Computed values

monoclinic KAsSe$_{2}$ [Cc, monoclinic] / vdW-DF2 / volume per atom: 34.1 A^3/atom; vs measured: KAsSe2 (P1): volume = 30.79 Å³/atom (diffraction)
orthorhombic calcium zirconium trioxide / BLYP / volume per atom: 13.5 A^3/atom; vs measured: volume = 12.87 Å³/atom (diffraction)
pyrite-type osmium diselenide / AM05 / volume per atom: 17.4 A^3/atom; vs measured: volume = 17.52 Å³/atom (diffraction)
YbCl2 [Pbca] / PBEsol / volume per atom: 23.8 A^3/atom; vs measured: volume = 25.61 Å³/atom (diffraction)
tetragonal neodymium orthovanadate / optB88-vdW / volume per atom: 14.7 A^3/atom; vs measured: volume = 14.39 Å³/atom (diffraction)
orthorhombic CsCuZrS$_{3}$ [Cmcm, orthorhombic] / r2SCAN+D3 / volume per atom: 23.6 A^3/atom
SrAl2O4 [P21] / LAK / volume per atom: 13.9 A^3/atom; vs measured: volume = 13.71 Å³/atom (diffraction)
gillespite I (BaFeSi$_{4}$O$_{10}$) / r2SCAN0 / volume per atom: 14.2 A^3/atom; vs measured: volume = 14.19 Å³/atom (diffraction)